Calculated properties

Within rVV10, monoclinic HfSnSe2Te2 [Cm, no. 8] is found to have a volume of 30.0 Å³/atom. Within hybrid DFT (HSE06), hexagonal CsRbNaAs [P6_3mc, no. 186] (at 4 GPa) is found to have a volume of 31.8 Å³/atom. Experimentally, unstrained Al4CO4 (Cmc21) has a volume of 12.46 Å³/atom (diffraction). orthorhombic Al4CO4 [Cmc2_1, no. 36] (+1% biaxial strain in the (001) plane) was studied in DFT-PBEsol, where its volume equals 12.6 Å³/atom. rhombohedral Nb4GaC2 [R-3m, no. 166] (-2% uniaxial strain along [11-20]) was studied in DFT (r2SCAN), where its volume equals 14.2 Å³/atom. Within r2SCAN+rVV10, tetragonal WSbBi [I4/mmm, no. 139] is found to have a volume of 25.7 Å³/atom. Within MACE-MPA-0 (machine-learned potential), rhombohedral Nb3Ru4In [R-3m, no. 166] is found to have a volume of 16.2 Å³/atom. Within DFT (r2SCAN), orthorhombic Pt6Ag2Zn [Fmmm, no. 69] (+2.4% biaxial strain in the (001) plane) is found to have a volume of 15.6 Å³/atom. Within DFT-PBEsol, triclinic SrCaTi4O10 [P1, no. 1] (-2% biaxial strain in the (100) plane) is found to have a volume of 12.5 Å³/atom. cubic Mg2Pd6B [Fm-3m, no. 225] (+1.5% uniaxial strain along [110]) was studied in DFT-PBEsol, where its volume equals 14.3 Å³/atom. Within PET-MAD-S 1.6 (machine-learned potential), orthorhombic ordered LaP0.2As0.8 [Immm, no. 71] is found to have a volume of 28.7 Å³/atom. tetragonal Ga2SnTe [I-42d, no. 122] (+1.5% uniaxial strain along [100]) was studied in DFT (r2SCAN), where its volume equals 30.1 Å³/atom. orthorhombic HfO3 [Cmcm, no. 63] was studied in r2SCAN+D3(BJ), where its volume equals 11.5 Å³/atom. Within DFT (r2SCAN), orthorhombic GdCu2 [Imma, no. 74] (+3% biaxial strain in the (001) plane) is found to have a volume of 18.4 Å³/atom. Within DFT-PBEsol, orthorhombic La2PtCuAl4 [Amm2, no. 38] is found to have a volume of 20.3 Å³/atom. triclinic Ta4Nb7 [P-1, no. 2] was studied in DFT (r2SCAN), where its volume equals 18.0 Å³/atom. In experiments on C4H5IN2O (P-1) at ambient pressure, the volume is 12.42 Å³/atom (296 K, diffraction). triclinic C4H5IN2O [P-1, no. 2] (at 2 GPa) was studied in rVV10, where its volume equals 10.5 Å³/atom.